Simulation summary

DFT (LDA) run on ordered Ga₀.₅Al₀.₅P [#31] finished: volume = 20.1 Å³ per atom
DFT-PBE run on SrCaCu2Sb2 [P-3m1] finished: volume = 24.9 Å³ per atom
DFT-PBEsol run on Mg2Hg2Se3S [Fmm2] finished: volume = 26.6 Å³ per atom
PET-OMat-S+D3(BJ) (machine-learned potential) run on CoSbS [#198] finished: volume = 16.0 Å³ per atom; vs lab value: CoSbS (Pmn21): volume = 17.15 Å³/atom (diffraction)